Simulation summary

Task: estimate the DFT (PBEsol) result for trigonal Hf3Zr6Ti3Fe2Se4 [P31m, no. 157].
Answer: average volume per atom 17.8 Å³ per atom

Q: What does DFT (PBEsol) give for cubic SrMoS3 [Pm-3m, no. 221] (at 4.5 GPa)?
A: The average volume per atom is 20.0 Å³ per atom.

Q: What does DFT (r2SCAN) give for ScTa2Ga4 [I4/mmm]?
A: The average volume per atom is 17.1 Å³ per atom.

Q: What does MACE-MPA-0 (machine-learned potential) give for monoclinic In3Al2Sb3As2 [Cm, no. 8] (+1% biaxial strain in the (001) plane)?
A: The average volume per atom is 30.8 Å³ per atom.

Task: estimate the DFT-LDA result for URh2Ge2 [I4/mmm] (+2.4% uniaxial strain along [100]).
Answer: average volume per atom 16.6 Å³ per atom

Q: What does SevenNet-l3i5 (machine-learned potential) give for rhombohedral MgSc2HfO6 [R-3, no. 148]?
A: The average volume per atom is 12.3 Å³ per atom.

Task: estimate the DFT (r2SCAN) result for trigonal Ti2PdNi3Al2 [P3m1, no. 156] (+2% uniaxial strain along [1-100]).
Answer: average volume per atom 13.9 Å³ per atom

Task: estimate the DFT (r2SCAN) result for Ta4NbW5 [P4/mmm].
Answer: average volume per atom 16.8 Å³ per atom

Q: What does MEAM (force field) give for tetragonal CrCo5 [P4/mmm, no. 123]?
A: The average volume per atom is 11.2 Å³ per atom.

Q: What does TPSS give for In2Si2O7 [C2/m]?
A: The average volume per atom is 12.3 Å³ per atom.
Measurements on it find a volume of 11.89 Å³/atom (300 K, diffraction).

Task: estimate the SOGGA result for orthorhombic TaB [Cmcm, no. 63] (-0.5% biaxial strain in the (001) plane).
Answer: average volume per atom 11.0 Å³ per atom
As measured, unstrained TaB (Cmcm) has a volume of 11.21 Å³/atom (diffraction).

Q: What does rev-vdW-DF2 give for trigonal Ta2WS2Se4 [P3m1, no. 156]?
A: The average volume per atom is 21.3 Å³ per atom.